At the r2SCAN meta-GGA level, orthorhombic AlSiP3 (space group Pnma) shows a depth of absorption at 30.4 nm by TDDFT of 280.7 nm, a depth of absorption at 58.4 nm by TDDFT of 38.8 nm, a reflectance at 30.4 nm by TDDFT of 0.26 %, a reflectance at 58.4 nm by TDDFT of 11.6 % and a depth of absorption at 30.4 nm over that at 58.4 nm of 7.2.

According to r2SCAN meta-GGA, gamma′-Fe3NiN has a volume of 11 Å³/atom.

Experiment gives Th3N4 (R-3m) a band gap of 1.7 eV. According to HSE06 with spin-orbit coupling, Th3N4 (space group R-3m) has a calculated band gap of 2.2 eV.

At the an independent-particle absorption spectrum (r2SCAN, shifted to HSE06's gap) level, MgMn6O12 (space group Cc) shows a Abbe number of 8.5, a photon energy at which absorption reaches 1 per μm of 2.82 eV, a long-wave birefringence by independent particles of 0.247, a spread of the onset of absorption between polarisations of 0.00 eV, a long-wave refractive index by independent particles of 2.45 and an electronic permittivity by independent particles of 6.02.

At the r2SCAN meta-GGA level, Sr3Sn4 (space group Cmcm) shows a shear modulus of 20 GPa and a Young's modulus of 51 GPa.

According to HSE06 hybrid DFT, tetragonal Zn5TeSe4 (space group I-4m2) has a net moment of 0.0 μB/atom.

According to rev-vdW-DF2, trigonal Bi4AsTe7 (space group P-3m1) has a volume of 33 Å³/atom.

At the r2SCAN+rVV10 level, the tetragonal SnSe (001) surface (space group I4mm) (remark: may be polar) shows a surface energy of 0.3 J/m2.

According to r2SCAN meta-GGA, the tetragonal Ta3Pt4 (110) surface (space group I4/mmm) has a surface energy of 2.0 J/m2.

According to HSEsol, of the electrons alone, at long wavelengths, Aurivillius-phase BaBi2Nb2O9 has a birefringence of 0.097 and a refractive index of 2.361.

According to r2SCAN meta-GGA, orthorhombic V5Cr (space group Cmmm) has a density of 6.51 g/cm³, a cohesive energy of 4.46 eV/atom and a states at Fermi level of 1.26 per eV per atom.

Measurements on ScVO4 (I41/amd) find an optical gap of 3.49 eV (77 K, lowest band of the luminescence excitation spectrum). At the DD-RSH-CAM level, zircon-type ScVO4 (space group I4_1/amd) shows a calculated band gap of 5.5 eV.

According to r2SCAN meta-GGA, tetragonal Ti3BiTe (space group P4/nmm) has a density of 6.80 g/cm³, an energy above competing phases of 113 meV/atom, a cohesive energy of 4.10 eV/atom and a states at Fermi level of 0.63 per eV per atom.

According to r2SCAN+U, tetragonal MgGaVO4 (space group P4_122) has a volume of 10 Å³/atom.

According to r2SCAN meta-GGA, Heusler ScAu2Al has a highest vibration at Γ, without the longitudinal shift of 236 cm⁻¹, a lowest optical vibration of 62 cm⁻¹ and a frequency of Sc in step with its own copies of 206.1 cm⁻¹.

At the r2SCAN meta-GGA level, tetragonal Zr4ZnSi (space group P4/mcc) shows a density of 6.42 g/cm³, an energy above competing phases of 23 meV/atom, a cohesive energy of 5.31 eV/atom and a states at Fermi level of 0.97 per eV per atom.

At the r2SCAN+rVV10 level, rhombohedral CdGa4P4S (space group R3m) shows a density of 4.35 g/cm³, an energy above competing phases of 20 meV/atom and a cohesive energy of 3.62 eV/atom.

At the HSE06 hybrid DFT level, trigonal Mg4Sb2O9 (space group P-3c1) shows an energy of formation of -2.2 eV/atom.

According to r2SCAN meta-GGA, orthorhombic Ta3W (space group Immm) has a density of 17.30 g/cm³, an energy above competing phases of -2 meV/atom, a cohesive energy of 8.02 eV/atom and a states at Fermi level of 0.86 per eV per atom.

At the r2SCAN+U level, cubic Ni4TiGeO8 (space group F-43m) shows a volume of 10 Å³/atom.

According to r2SCAN meta-GGA, the B2 MnNi (111) surface has a surface energy of 2.3 J/m2.

At the r2SCAN meta-GGA level, orthorhombic Sm4Ni3Rh (space group Pmm2) shows a shear modulus of 21 GPa and a Young's modulus of 58 GPa.

At the r2SCAN meta-GGA level, the cubic TiW2Re (211) surface (space group F-43m) shows a surface energy of 3.6 J/m2.

According to phonons alone in r2SCAN, at 300 K, hexagonal Sc3CuAl3Si2 (space group P-62m) has a mean free path of electrons at 300 K in r2SCAN, with any correction for spin-orbit coupling of 6.7 nm and a phonon-limited resistivity at 300 K of 29.60 μΩ cm.

At the r2SCAN meta-GGA level, cubic LiTi4O8 (space group F-43m) shows a volume of 11 Å³/atom.

According to r2SCAN meta-GGA, orthorhombic HoWB4 (space group Pbam) has a lattice thermal conductivity in its best direction at 300 K by the Boltzmann equation in r2SCAN of 45.66 W/(m K) and a rise in the lattice thermal conductivity in r2SCAN at 300 K with one isotope of each element of 4.7 %.

According to r2SCAN meta-GGA, orthorhombic Cu2BS3 (space group Cmc2_1) (remark: without scattering by electrons; metallic, and in good metals electrons carry most of the heat; the lattice part leaves out scattering by electrons, so may be too high) has a lattice thermal conductivity along a at 300 K by the Boltzmann equation in r2SCAN of 5.95 W/(m K), a lattice thermal conductivity along b at 300 K by the Boltzmann equation in r2SCAN of 6.91 W/(m K), a lattice thermal conductivity along c at 300 K by the Boltzmann equation in r2SCAN of 6.67 W/(m K), a mean lattice thermal conductivity with one isotope of each element at 300 K by the Boltzmann equation in r2SCAN of 6.57 W/(m K) and a lattice thermal conductivity in its best direction at 300 K by the Boltzmann equation in r2SCAN of 6.91 W/(m K).

According to r2SCAN meta-GGA, the trigonal BaInGeF (0001) surface (space group P3m1) (remark: may be polar) has a surface energy of 0.5 J/m2.

At the r2SCAN meta-GGA level, tetragonal SmMnSbO (space group P4/nmm) (remark: 4f moments left out) shows a largest atomic moment of 4.02 μB, a magnetisation of 0.00 T and a lead of parallel spins over the best other order of -346 meV per magnetic atom.

In experiments on PtS2 (P-3m1), the density is 7.66 g/cm³ (298 K). At the rev-vdW-DF2 level, 1T-PtS2 (space group P-3m1) shows a density of 7.86 g/cm³ and an energy above competing phases of -103 meV/atom.

At the r2SCAN meta-GGA level, LaAsO4 (space group I41/a) shows a density of 5.77 g/cm³, an energy above competing phases of 8 meV/atom and a cohesive energy of 5.60 eV/atom.

According to DD-r2SCANH with spin-orbit coupling, monoclinic Sr3TiNb4O15 (space group Pc) has a calculated band gap of 4.3 eV.